Calculated properties

## Ba3V2O8 (space group R-3m)
vdW-DF2 results
volume: 17.1 Å³/atom
measured: volume = 15.70 Å³/atom (diffraction)

## orpiment (arsenic trisulfide)
GGA-PBE results
remark: it relaxed far from the starting structure
volume: 29.3 Å³/atom
measured: volume = 23.38 Å³/atom (diffraction)

## Ba6BiB3S12 (space group P21/c)
r2SCAN meta-GGA results
volume: 26.0 Å³/atom
measured: volume = 25.68 Å³/atom (293 K, diffraction)

## rock-salt YbSe (space group Fm-3m)
PBEsol, at 300 K with vibrations, on the crystal relaxed again in that results
volume: 23.8 Å³/atom
measured: volume = 26.09 Å³/atom (diffraction)

## potassium magnesium carbonate (space group R-3m)
r2SCAN, at 300 K with vibrations results
volume: 12.3 Å³/atom

## HgCl2 (space group Pnma)
rVV10 results
volume: 27.0 Å³/atom
measured: volume = 27.37 Å³/atom (diffraction)

## double perovskite barium magnesium tungstate
r2SCAN meta-GGA results
volume: 13.5 Å³/atom
measured: volume = 13.32 Å³/atom (diffraction)

## delafossite LaCuO2 (space group R-3m)
HSEsol results
volume: 17.6 Å³/atom
measured: volume = 18.10 Å³/atom (diffraction)

## B2 RhGa (space group Pm-3m)
r2SCAN meta-GGA results
volume: 13.6 Å³/atom
measured: volume = 13.55 Å³/atom (diffraction)

## β-pyrochlore CsOs2O6
PBE0 results
volume: 14.5 Å³/atom

## trigonal strontium digermanide
BEEF-vdW results
volume: 26.5 Å³/atom
measured: volume = 25.11 Å³/atom (diffraction)

## Cs2ZnGe3S8 (space group P21/c)
revTPSS results
volume: 30.0 Å³/atom
measured: volume = 27.55 Å³/atom (293 K, diffraction)

## RbPSe6 (space group Pca21)
vdW-DF-cx results
volume: 27.8 Å³/atom
measured: volume = 28.92 Å³/atom (293 K, diffraction)

## beta-RuP4 (space group P-1)
r2SCAN-L results
volume: 15.8 Å³/atom
measured: volume = 15.44 Å³/atom (diffraction)

## filled skutterudite CeFe4P12 (space group Im-3)
rev-vdW-DF2 results
volume: 13.8 Å³/atom

## K3SmGa3B12S12I (space group P6322)
LAK results
volume: 21.3 Å³/atom
measured: volume = 21.05 Å³/atom (293 K, diffraction)

## La5Ge3 (space group P63/mcm)
GGA-PBEsol results
volume: 29.1 Å³/atom

## gallium trichloride (space group C2/m)
PET-OMATPES (a learned potential that was trained on r2SCAN), at its own relaxed structure and not DFT's results
volume: 30.9 Å³/atom
measured: volume = 29.31 Å³/atom (diffraction)

## demicheleite-(Br) (bismuth sulfobromide) (space group Pnma)
RPBE results
remark: it relaxed far from the starting structure
volume: 42.6 Å³/atom
measured: volume = 26.00 Å³/atom (diffraction)

## cubic barium stannate
PBE0 results
volume: 14.0 Å³/atom
measured: volume = 13.87 Å³/atom (diffraction)

## B2 TiFe
BEEF-vdW results
volume: 12.9 Å³/atom
measured: volume = 13.18 Å³/atom (diffraction)

## frankdicksonite (barium fluoride)
r2SCAN+rVV10 results
volume: 19.5 Å³/atom
measured: volume = 19.86 Å³/atom (diffraction)

## KBH4 (space group P42/nmc)
PBE0 results
volume: 12.3 Å³/atom
measured: volume = 12.01 Å³/atom (diffraction)

## HgCr2S4 (space group Fd-3m)
PBE+U results
volume: 20.1 Å³/atom